Calculated properties

Crystal & Space group & Case & Theory & Remark & Result & experimental value \\
\hline
FePd$_{3}$ & I4/mmm & - & r2SCAN & - & density of states within about 0.2 eV of the Fermi energy 0.517 states/eV per atom; mean Fermi speed 3.892 10⁵ m/s; spin polarization near the Fermi level -41.73 %; modulus of rigidity (Hill average) 61.12 GPa; polycrystalline Young's modulus (Hill) 165.1 GPa; elastic stiffness constant C$_{11}$ 220.0 GPa & - \\
rock-salt ZnO & Fm-3m & -1.5% uniaxial strain along [111] & PBEsol & - & volume 9.6 Å³/atom & unstrained ZnO (P63mc): volume = 11.90 Å³/atom (293 K, diffraction) \\
BaCuLuTe$_{3}$ & Cmcm & - & PET-OMAD-S (machine-learned potential) & - & volume 29.5 Å³/atom & - \\
CoGaNb$_{6}$ & Pm$\bar{3}$ & - & SCAN & doubtful: it includes the strain energy of another functional's geometry & formation enthalpy -0.13 eV/atom & - \\